Computed values

- RbNaH2O2 (Pm), -3% uniaxial strain along [001]: GW (G0W0@PBE) theoretical VBM–CBM gap 5.27 eV
- SiSn (P63mc, no. 186): HSE06 theoretical VBM–CBM gap 0.66 eV
- Sr2ZrTiO6 (I4/m, no. 87): LDA+U theoretical VBM–CBM gap 3.02 eV
- TiSi2O6 (C222, no. 21), -3% (001) biaxial strain, out-of-plane dimension fixed: PBE theoretical VBM–CBM gap 4.35 eV
- Al3B5N8 (Pm, no. 6): HSE06 theoretical VBM–CBM gap 2.67 eV
- lambda-LaBO3, at 3 GPa: HSE06 theoretical VBM–CBM gap 6.87 eV
- MgSnSiO5 (Amm2): r2SCAN theoretical VBM–CBM gap 3.08 eV
- Hf2TiS6 (P-3m1), -0.8% biaxial strain in the (0001) plane: optB88-vdW theoretical VBM–CBM gap 0.30 eV
- rutile MoO2 (P42/mnm, no. 136), at 5 GPa: optB86b-vdW theoretical VBM–CBM gap 0.00 eV
- Bi4Sb2Te9 (C2/m), -4.5% uniaxial strain along [010]: B3LYP theoretical VBM–CBM gap 0.57 eV
- tetragonal zircon BiVO4 (I41/amd, no. 141), biaxially strained by +1.2% in the (001) plane: PBE theoretical VBM–CBM gap 2.68 eV
- HfZrVSe6, two-dimensional (2D) nanosheet: PBE theoretical VBM–CBM gap 0.00 eV
- PbV2O6 (C2/m, no. 12), +1.5% (001) biaxial strain, out-of-plane dimension fixed: HSE06 theoretical VBM–CBM gap 3.37 eV [expt.: unstrained PbV2O6 (Pnma): band gap = 2.6 eV]
- Li2TeO3 (C2/c), -3.6% biaxial strain in the (001) plane: HSE06@PBE theoretical VBM–CBM gap 4.50 eV
- TiNb4CN4 (C2/m, no. 12): r2SCAN theoretical VBM–CBM gap 0.00 eV
- rutile SnO2 (P42/mnm), -1% uniaxial strain along [100]: HSE06@PBE theoretical VBM–CBM gap 2.74 eV [expt.: unstrained SnO2 (P42/mnm): optical gap = 3.63 eV (powder, diffuse reflectance)]
- TiS2, sheet: HSEsol theoretical VBM–CBM gap 0.49 eV
- h-BN (P63/mmc, no. 194): rev-vdW-DF2 theoretical VBM–CBM gap 3.50 eV [expt.: band gap = 6.4 eV (hexagonal, approximate)]
- Si7Ge3Sn4 (Imm2, no. 44), ε_[010] = +1%, uniaxial: r2SCAN theoretical VBM–CBM gap 0.00 eV
- LiNbO3-type MgSiO3, ε_[1-100] = -2.4%, uniaxial: GW (G0W0@PBE) theoretical VBM–CBM gap 8.38 eV [expt.: unstrained MgSiO3 (enstatite, Pbca): band gap = 8.8 eV (300 K, normal-incidence specular reflectance)]
- Sb2STe2 (Cm, no. 8): HSE06@PBE theoretical VBM–CBM gap 0.46 eV
- Ti5Al2C3 (R-3m, no. 166), biaxially strained by -3% in the (0001) plane: PBE theoretical VBM–CBM gap 0.00 eV
- LiLaMo2O8 (I-4, no. 82), at 8 GPa: HSE06@PBE theoretical VBM–CBM gap 5.20 eV
- MgCu2O3 (Pmmn), +1.5% biaxial strain in the (001) plane: PBEsol theoretical VBM–CBM gap 0.00 eV [expt.: unstrained MgCu2O3 (Pmmn): band gap = 1.0 eV]